Calculated properties

## cubic perovskite PbZrO3
SCAN results
average volume per atom: 14.3 Å3/atom
lab value: PbZrO3 (Pbam): volume = 14.27 Å³/atom (100 K, diffraction)

## YScInN3 [No. 156]
PBEsol results
remark: without LO-TO splitting
highest phonon wavenumber at q = 0 (without LO–TO splitting): 592 1/cm

## Co2CuAl3 [No. 12]
PET-OMat-S (machine-learned potential) results
arithmetic mean of the Voigt and Reuss shear moduli: 61.49 GPa
Young's modulus (Voigt–Reuss–Hill average): 159.7 GPa

## Cd3SeTe2 [Cm], Cm order with 39% unlike pairs
PBEsol results
cell length a: 14.91 Å
unit-cell parameter b: 4.506 Å
lattice constant c: 12.67 Å
mass per unit volume: 5.787 g cm⁻³
mean nearest-neighbor separation: 2.724 Å
conventional-cell β: 115.1 deg

## Mg3Al2N4 [No. 15], -1.2% uniaxial strain along [100]
r²SCAN results
average volume per atom: 10.7 Å3/atom

## SnTiS4 [P-4m2]
PET-OMat-S (machine-learned potential) results
remark: without LO-TO splitting
highest phonon wavenumber at q = 0 (without LO–TO splitting): 361 1/cm

## RuNiSn8 [I-4c2]
PBEsol results
average volume per atom: 22.3 Å3/atom

## IrCu2Al3 [No. 65]
PET-OMAD-S (machine-learned potential) results
average volume per atom: 13.1 Å3/atom

## Hf2ZrC3 [No. 164]
PBE results
density of states within about 0.2 eV of the Fermi energy: 0.143 states/eV per atom

## NbWO4 [Cmmm], +1.6% biaxial strain in the (001) plane
PBE results
average in-plane stress (tensile positive): 8.010 GPa

## ordered MoZr0.5Ti0.5N2 [No. 25]
PBEsol results
calculated bandgap: 0.00 eV

## YGa2N3 [Cmcm], on the lattice of YSc2N3
PBE results
remark: without LO-TO splitting
highest phonon wavenumber at q = 0 (without LO–TO splitting): 664 1/cm

## FeNi [R-3m]
PBEsol results
average volume per atom: 10.8 Å3/atom
lab value: FeNi (P4/mmm): volume = 11.49 Å³/atom (diffraction)

## Li2FeCuO4 [I-4m2]
PBEsol results
E_form: -1.42 eV/atom

## TiNbO4 [No. 166], on the lattice of HfNbO4
PBE results
net magnetic moment μ: 0.17 Bohr magnetons per atom

## zinc-blende Si0.5Ge0.5, -1.5% biaxial strain in the (001) plane
WC results
average volume per atom: 20.8 Å3/atom

## A15 Mo3Si [Pm-3n]
PW91 results
remark: doubtful
density of states at the Fermi energy: 0.519 states/eV per atom

## CaB6 [Pm-3m]
PBE results
frequency of the lowest Γ-point optical mode (negative values denote imaginary frequencies): 121.3 1/cm

## Na2AlBZrO6 [R3m]
PBE results
average volume per atom: 13.4 Å3/atom

## ordered Ge0.5Si0.5O2 [No. 44], at 2.5 GPa
PBE results
average volume per atom: 17.9 Å3/atom

## Sr2CaSn3O9 [P4/mmm], at 4.5 GPa
PET-OMAD-S (machine-learned potential) results
average volume per atom: 12.9 Å3/atom

## TaCoB [Pmmn]
PBE results
maximum site-projected spin moment: 0.000 μ_B

## ordered PbS0.75Se0.25 [No. 166]
PBEsol results
average volume per atom: 26.3 Å3/atom

## AlBN2 [C2/m], at 3 GPa
rev-vdW-DF2 results
average volume per atom: 10.0 Å3/atom